Computed values

DFT-LDA run on Ta4Cr3 (P6/mmm), +3.6% uniaxial strain along [0001] finished: density of states within about 0.2 eV of the Fermi level = 0.861 states/eV per atom
PET-MAD-S 1.6+D3(BJ) (machine-learned potential) run on FrK4Br5 (Immm, no. 71), +3.6% [010] uniaxial strain finished: volume = 39.8 Å³ per atom
revTPSS run on TiNbRu2 (P4/mmm, no. 123), [100]–[001] shear strain: +1.2% finished: density of states within about 0.2 eV of the Fermi level = 0.979 states/eV per atom, mean Fermi velocity = 3.293 10⁵ m/s, energy relative to the unstrained cell = 0.768 meV/atom, shear stress = 1.205 GPa
DFT (PBEsol) run on Ba3GeO5 (P-43m, no. 215) (remark: without LO-TO splitting) finished: highest zone-center phonon = 721 cm⁻¹
HSE06 hybrid DFT run on Hf6N2O (P-31m, no. 162), under 7.5 GPa pressure finished: lowest optical phonon at the zone centre (negative if imaginary) = 108.9 cm⁻¹
Stillinger-Weber (force field) run on ordered Hg0.5Zn0.5Se0.75Te0.25 (P-4m2, no. 115) finished: lowest optical phonon at the zone centre (negative if imaginary) = 42.01 cm⁻¹
HSE06 hybrid DFT run on CaGaAlSe2S2 (P21, no. 4), +1.6% (010) biaxial strain finished: calculated smallest direct gap = 2.419 eV
N12 run on SrCaBi2O6 (R3) finished: electron effective mass = 2.23 electron masses
r2SCAN meta-GGA run on ordered BeMg0.5Hg0.5Se2 (I-4, no. 82) finished: calculated smallest direct gap = 2.078 eV
r2SCAN+rVV10 run on AuAlS2 (Pccm) finished: volume = 22.1 Å³ per atom
r2SCAN meta-GGA run on IrN2 (P21/c), +2.4% biaxial strain in the (010) plane finished: energy relative to the unstrained cell = 28.41 meV/atom, mean in-plane stress, positive in tension = 19.57 GPa
HSE06 hybrid DFT run on ordered In0.25Al0.75As0.5Sb0.5 (R3m, no. 160), under 6 GPa pressure finished: calculated band gap = 1.43 eV
MACE-MPA-0 (machine-learned potential) run on Rb2LiBi (Cmcm, no. 63) (remark: without LO-TO splitting) finished: highest zone-center phonon = 402 cm⁻¹
vdW-DF-C09 run on Ta2W2Ru (C2/m) finished: formation energy = -0.07 eV per atom
HSE06 hybrid DFT run on Ca2CoO3 (P-3m1, no. 164) (remark: without LO-TO splitting) finished: highest zone-center phonon = 541 cm⁻¹
HSE06 hybrid DFT run on HfPt5 (Cmmm) finished: formation energy = -0.86 eV per atom
HSE06 hybrid DFT run on CdPdAu6 (I4/mmm, no. 139), under 4 GPa pressure finished: lowest optical phonon at the zone centre (negative if imaginary) = 60.73 cm⁻¹
HSE06 hybrid DFT run on YZn2Ge (Amm2, no. 38) (remark: doubtful: it includes the strain energy of another functional's geometry) finished: formation energy = -0.44 eV per atom
DFT (PBEsol) run on Tl3In2Cl2Br3 (Cm), +1.2% biaxial strain in the (001) plane finished: energy relative to the unstrained cell = 0.669 meV/atom, mean in-plane stress, positive in tension = 0.268 GPa
DFT-LDA run on NbSnS2Se2 (P-6m2, no. 187), under 1 GPa pressure finished: volume = 20.2 Å³ per atom
PET-MAD-S 1.6 (machine-learned potential) run on SrZn2Bi2 (P-3m1, no. 164) finished: lowest optical phonon at the zone centre (negative if imaginary) = 34.67 cm⁻¹
r2SCAN+D3(BJ) run on Hf3TaSe6Te2 (P2/m, no. 10) finished: density of states within about 0.4 eV of the Fermi level = 0.282 states/eV per atom
OFR2 run on C49 TiSi2 (Cmcm), -1% biaxial strain in the (100) plane finished: volume = 13.9 Å³ per atom; vs measured: unstrained TiSi2 (Fddd): volume 14.14 Å³/atom (diffraction)
WC run on Pt4AsP6N (P1) (remark: doubtful: it includes the strain energy of another functional's geometry) finished: formation energy = -0.52 eV per atom
DFT (PBEsol) run on AuCu I, -1.6% [001] uniaxial strain finished: volume = 14.2 Å³ per atom; vs measured: unstrained AuCu (P4/mmm): volume 14.39 Å³/atom (diffraction)
r2SCAN meta-GGA run on Ba3Ga2WO9 (P-3m1, no. 164) finished: lowest optical phonon at the zone centre (negative if imaginary) = 73.70 cm⁻¹, mean lattice thermal conductivity at 300 K = 2.969 W/(m K), lattice thermal conductivity across the c axis at 300 K = 2.838 W/(m K), lattice thermal conductivity along the c axis at 300 K = 3.231 W/(m K), mean lattice thermal conductivity at 300 K with a single isotope of each element = 2.974 W/(m K)
r2SCAN+D3(BJ) run on ordered CdS0.6Se0.2Te0.2 (Imm2, no. 44) (remark: doubtful) finished: hole mass (harmonic mean over directions) = 0.610 m_e
MGGAC run on ordered AlP0.4As0.2Sb0.4 (R3m, no. 160) finished: hole mass (harmonic mean over directions) = 0.356 m_e
r2SCAN meta-GGA run on GaNbO4 (Pnc2, no. 30) (remark: doubtful) finished: electron effective mass = 2.56 electron masses
HSE06 hybrid DFT run on Fr2Ag3I2Br3 (C2/m, no. 12) finished: volume = 39.1 Å³ per atom
HSE06 hybrid DFT run on NiSi (Pmmn, no. 59) finished: density of states within about 0.2 eV of the Fermi level = 0.195 states/eV per atom, mean Fermi velocity = 7.540 10⁵ m/s
DFT-LDA run on Sr3Al2As4 (C2/c, no. 15) finished: calculated smallest direct gap = 1.081 eV